First-principles data

Q: What does PBE give for SnSi5 in #156 (lattice fixed to that of GeSi5)?
A: The Hill shear modulus is 43.21 GPa, the VRH-averaged elastic modulus E is 113.8 GPa, the C11 is 159.6 GPa, the C12 is 82.67 GPa, the C13 is 62.20 GPa and the C33 is 196.7 GPa.

Q: What does MACE-MPA-0 (machine-learned potential) give for SnPbSi6 in #160 (lattice fixed to that of SnGeSi6)?
A: The Hill shear modulus is 24.43 GPa, the VRH-averaged elastic modulus E is 64.72 GPa, the C11 is 96.37 GPa, the C12 is 48.92 GPa, the C13 is 37.72 GPa and the C33 is 111.7 GPa.

Q: What does PET-OMat-S (machine-learned potential) give for FeCoPtNi in Pmmm?
A: The Hill shear modulus is 96.48 GPa and the VRH-averaged elastic modulus E is 245.1 GPa.

Q: What does MACE-MPA-0 (machine-learned potential) give for NaMnP in #129?
A: The Hill shear modulus is 29.29 GPa, the VRH-averaged elastic modulus E is 69.95 GPa, the C11 is 99.50 GPa, the C12 is 37.79 GPa, the C13 is 24.66 GPa and the C33 is 32.34 GPa.

Q: What does PBE give for MgMnSSe in #25 (remark: not the ground state)?
A: The Hill shear modulus is 16.41 GPa, the VRH-averaged elastic modulus E is 44.56 GPa, the maximum local spin moment is 4.161 μB and the mh* (harmonic average over directions) is 0.455 m₀.

Q: What does PET-OMat-S (machine-learned potential) give for Ni3Sn3Sb in #8?
A: The Hill shear modulus is 43.67 GPa and the VRH-averaged elastic modulus E is 114.4 GPa.

Task: estimate the MACE-MPA-0 (machine-learned potential) result for CoPt3Ge2Si2 in #6.
Answer: Hill shear modulus 63.78 GPa, VRH-averaged elastic modulus E 170.4 GPa, isotropic Poisson ratio (VRH) 0.336, longitudinal sound velocity vl (polycrystalline) 4.705 km/s, polycrystalline shear wave velocity 2.340 km/s and θD from elastic constants 316.5 K

Task: estimate the PET-OMAD-S (machine-learned potential) result for In6PAs5 in #156.
Answer: Hill shear modulus 26.37 GPa, VRH-averaged elastic modulus E 68.23 GPa, C11 96.52 GPa, C12 37.26 GPa, C13 31.28 GPa and C33 103.3 GPa

When ZnO (P63mc) is measured, the Young's modulus is 123.5 GPa (polycrystal, 298 K). When ZnO (zincite, P63mc) is measured, the shear modulus is 46.8 GPa (single crystal, 298 K).
Q: What does LDA give for body-centered tetragonal zinc oxide?
A: The Hill shear modulus is 34.50 GPa, the VRH-averaged elastic modulus E is 95.94 GPa, the C11 is 166.0 GPa, the C12 is 116.1 GPa and the C13 is 135.6 GPa.

Q: What does PET-MAD-S 1.6 (machine-learned potential) give for In4NPAs2 in R3m?
A: The Hill shear modulus is 28.11 GPa, the VRH-averaged elastic modulus E is 74.09 GPa, the C11 is 105.6 GPa, the C12 is 48.09 GPa, the C13 is 41.36 GPa and the C33 is 139.3 GPa.

Task: estimate the PET-OMat-S (machine-learned potential) result for IrCo2Ni in #25.
Answer: Hill shear modulus 105.6 GPa, VRH-averaged elastic modulus E 266.8 GPa, isotropic Poisson ratio (VRH) 0.263, longitudinal sound velocity vl (polycrystalline) 5.058 km/s, polycrystalline shear wave velocity 2.868 km/s and θD from elastic constants 415.6 K

Q: What does r²SCAN+rVV10 give for ordered Sc0.75Ga0.25N in #47?
A: The Hill shear modulus is 149.0 GPa, the VRH-averaged elastic modulus E is 364.3 GPa, the isotropic Poisson ratio (VRH) is 0.222, the longitudinal sound velocity vl (polycrystalline) is 9.158 km/s and the polycrystalline shear wave velocity is 5.471 km/s.

Measurements on HAlO2 (Pnma) find a shear modulus of 117.2 GPa (by Brillouin spectroscopy, on a single crystal).
Q: What does MACE-MPA-0+D3(BJ) (machine-learned potential) give for alpha-HAlO2?
A: The Hill shear modulus is 113.8 GPa and the VRH-averaged elastic modulus E is 273.8 GPa.

Task: estimate the MACE-MPA-0 (machine-learned potential) result for WVO4 in #113 (remark: doubtful: it relaxed to a cell whose proportions differ from the given one's by over 8%).
Answer: Hill shear modulus 74.54 GPa, VRH-averaged elastic modulus E 196.9 GPa, C11 234.0 GPa, C12 164.4 GPa, C13 137.1 GPa and C33 310.7 GPa

Task: estimate the PBE+D3(BJ) result for Janus SnSSe in #156.
Answer: Hill shear modulus 21.24 GPa, VRH-averaged elastic modulus E 52.99 GPa, C11 113.0 GPa, C12 30.55 GPa and C13 15.46 GPa

Task: estimate the PET-MAD-S 1.6 (machine-learned potential) result for SnGe2Te3 in #156.
Answer: Hill shear modulus 20.49 GPa, VRH-averaged elastic modulus E 48.97 GPa, C11 70.91 GPa, C12 13.09 GPa, C13 18.41 GPa and C33 25.43 GPa